CuZn2P2O8 (space group P-1, No. 2) | r2SCAN meta-GGA (remark: without LO-TO splitting) | maximum zone-center phonon frequency (no LO-TO splitting) 1093 1/cm
NiSO4·H2O (space group C2/c) | r2SCAN+U (remark: without LO-TO splitting) | maximum zone-center phonon frequency (no LO-TO splitting) 3255 1/cm
CaV2O10P2 (space group Fdd2, No. 43) | r2SCAN+U (remark: without LO-TO splitting) | maximum zone-center phonon frequency (no LO-TO splitting) 1137 1/cm
V3InO9 (space group C2/c, No. 15) | r2SCAN meta-GGA (remark: without LO-TO splitting) | maximum zone-center phonon frequency (no LO-TO splitting) 1034 1/cm
SnNaP (space group P6_3mc, No. 186) | r2SCAN+rVV10 (remark: without LO-TO splitting) | maximum zone-center phonon frequency (no LO-TO splitting) 326 1/cm
AlCuSeS (space group Cc, No. 9) | r2SCAN meta-GGA (remark: without LO-TO splitting) | maximum zone-center phonon frequency (no LO-TO splitting) 430 1/cm
calcium tungsten oxide (CaWO4) (space group P2/c, No. 13) | r2SCAN meta-GGA (remark: without LO-TO splitting) | maximum zone-center phonon frequency (no LO-TO splitting) 911 1/cm [lab value: CaWO4 (scheelite, I41/a): highest zone-centre phonon = 912 cm⁻¹ (quoted from earlier observation)]
SnHgCu2TeSe3 (space group Cm, No. 8) | r2SCAN+rVV10 (remark: without LO-TO splitting) | maximum zone-center phonon frequency (no LO-TO splitting) 226 1/cm
H3B3O6 (space group Pnma) | r2SCAN+rVV10 (remark: has imaginary modes; without LO-TO splitting) | maximum zone-center phonon frequency (no LO-TO splitting) 3494 1/cm
potassium fluoroselenite (KSeO2F) (space group P2_1/m, No. 11) | r2SCAN meta-GGA (remark: without LO-TO splitting) | maximum zone-center phonon frequency (no LO-TO splitting) 907 1/cm
Zr3Te (space group I-4, No. 82) | r2SCAN meta-GGA (remark: without LO-TO splitting) | maximum zone-center phonon frequency (no LO-TO splitting) 221 1/cm
Cr3Sr4O10 (space group I4/mmm, No. 139) | r2SCAN+U (remark: without LO-TO splitting) | maximum zone-center phonon frequency (no LO-TO splitting) 623 1/cm
TlRaIO6 (space group P312) | r2SCAN meta-GGA (remark: without LO-TO splitting) | maximum zone-center phonon frequency (no LO-TO splitting) 684 1/cm
Hg3Cs2I8 (space group Cm, No. 8) | r2SCAN+rVV10 (remark: without LO-TO splitting) | maximum zone-center phonon frequency (no LO-TO splitting) 158 1/cm
Cs2CoF6 (space group Fm-3m) | r2SCAN+U (remark: without LO-TO splitting) | maximum zone-center phonon frequency (no LO-TO splitting) 633 1/cm
Sr3As2 (space group Pnma) | r2SCAN+rVV10 (remark: without LO-TO splitting) | maximum zone-center phonon frequency (no LO-TO splitting) 192 1/cm
SrLi4N2 (space group I4_1/amd, No. 141) | r2SCAN meta-GGA (remark: without LO-TO splitting) | maximum zone-center phonon frequency (no LO-TO splitting) 722 1/cm
VAg2BaS4 (space group I222, No. 23) | r2SCAN meta-GGA (remark: without LO-TO splitting) | maximum zone-center phonon frequency (no LO-TO splitting) 420 1/cm
Ru3Sr6O14 (space group P3, No. 143) | r2SCAN meta-GGA (remark: without LO-TO splitting) | maximum zone-center phonon frequency (no LO-TO splitting) 805 1/cm
VSnF2 (space group C2/m, No. 12) | r2SCAN+U+rVV10 (remark: has imaginary modes; without LO-TO splitting) | maximum zone-center phonon frequency (no LO-TO splitting) 423 1/cm
Sr3MnNb2O9 (space group P-3m1) | r2SCAN+U (remark: has imaginary modes; without LO-TO splitting) | maximum zone-center phonon frequency (no LO-TO splitting) 843 1/cm
CrMn2F6 (space group P4_2/mnm, No. 136) | r2SCAN+U (remark: has imaginary modes; without LO-TO splitting) | maximum zone-center phonon frequency (no LO-TO splitting) 489 1/cm
Th2FeSe5 (space group C2/c, No. 15) | r2SCAN meta-GGA (remark: without LO-TO splitting) | maximum zone-center phonon frequency (no LO-TO splitting) 207 1/cm
NiZnF4 (space group P-1, No. 2) | r2SCAN+U (remark: without LO-TO splitting) | maximum zone-center phonon frequency (no LO-TO splitting) 559 1/cm